Bi2OS2 in Ibam, no. 72, applied [100]–[001] shear of +3%
functional: r2SCAN+D3(BJ)
calculated band gap: 1.57 eV
experimental value: unstrained Bi2OS2 (tetragonal layered, CeOBiS2 type, P4/nmm): band gap = 0.99 eV (powder, diffuse reflectance)

Nb4Pt in R-3m, no. 166
functional: LDA
calculated band gap: 0.00 eV

ZrVGe in P4/nmm, no. 129
functional: HSE12
calculated band gap: 0.00 eV

CdHgSe2 in I-42d
functional: revTPSS
calculated band gap: 0.00 eV